{"formula": "B2Ga3P3Sb2", "sg": "R3m", "case": "under an applied pressure of 8 GPa", "xc": "PET-OMAD-S (machine-learned potential)", "mean atomic volume [Å³ per atom]": 17.7}
{"formula": "anatase-type SnO2", "sg": "I41/amd", "xc": "DFT (PBEsol)", "mean atomic volume [Å³ per atom]": 13.8, "expt.": "SnO2 (P42/mnm): volume = 11.92 Å³/atom (diffraction)"}
{"formula": "CdHfO7Si2", "sg": "C2", "case": "biaxially strained by -1.6% in the (100) plane", "xc": "DFT (PBEsol)", "mean atomic volume [Å³ per atom]": 12.0}
{"formula": "NaTl-type LiCd", "sg": "Fd-3m", "xc": "DFT (PBE)", "mean atomic volume [Å³ per atom]": 19.1}
{"formula": "LiInO2", "sg": "I41/amd", "case": "+3.6% biaxial strain in the (100) plane", "xc": "DFT (PBEsol)", "mean atomic volume [Å³ per atom]": 11.4}
{"formula": "sodium tetrathiostannate (Na4SnS4)", "sg": "P-42_1c", "case": "-1% uniaxial deformation along [110]", "xc": "PET-OMAD-S (machine-learned potential)", "mean atomic volume [Å³ per atom]": 23.3}
{"formula": "bismuth trioxide (Bi2O3)", "sg": "Fd-3m", "case": "biaxially strained by +1% in the (111) plane", "xc": "PET-OMAD-S+D3(BJ) (machine-learned potential)", "mean atomic volume [Å³ per atom]": 16.7, "expt.": "unstrained Bi2O3 (P-421c): volume = 16.91 Å³/atom (diffraction)"}
{"formula": "In4SSeTe2", "sg": "P3m1", "xc": "PET-OMAD-S+D3(BJ) (machine-learned potential)", "mean atomic volume [Å³ per atom]": 29.1}
{"formula": "AlAs3In2", "sg": "Cc", "xc": "PET-OMAD-S (machine-learned potential)", "mean atomic volume [Å³ per atom]": 26.3}
{"formula": "In5P2As3", "sg": "Imm2", "case": "+0.75% biaxial strain in the (010) plane", "xc": "DFT (PBEsol)", "mean atomic volume [Å³ per atom]": 27.2}
{"formula": "Mg2O3Zn", "sg": "P-3m1", "case": "biaxially strained by -1.6% in the (0001) plane", "xc": "DFT (PBEsol)", "mean atomic volume [Å³ per atom]": 9.2}
{"formula": "niobium dioxide (NbO2)", "sg": "Fm-3m", "case": "under an applied pressure of 6 GPa", "xc": "WC", "mean atomic volume [Å³ per atom]": 9.8, "expt.": "NbO2 (I41/a) at ambient pressure: volume = 11.72 Å³/atom (diffraction)"}
{"formula": "CdI2-type magnesium dichloride", "case": "biaxially strained by +1.5% in the (0001) plane", "xc": "PET-OMat-S+D3(BJ) (machine-learned potential)", "mean atomic volume [Å³ per atom]": 22.4, "expt.": "unstrained MgCl2 (P-3m1): volume = 22.68 Å³/atom (diffraction)"}
{"formula": "ordered Si0.5Ge0.25Sn0.25", "sg": "Pmm2", "xc": "PET-MAD-S 1.6 (machine-learned potential)", "mean atomic volume [Å³ per atom]": 24.1}
{"formula": "diindium tritelluride (In2Te3)", "sg": "Imm2", "case": "+2% uniaxial deformation along [001]", "xc": "PET-OMAD-S (machine-learned potential)", "mean atomic volume [Å³ per atom]": 35.0, "expt.": "unstrained In2Te3 (F-43m): volume = 35.18 Å³/atom (diffraction)"}
{"formula": "platinum (Pt)", "xc": "DFT (PBE)", "mean atomic volume [Å³ per atom]": 15.6, "expt.": "volume = 15.08 Å³/atom (diffraction)"}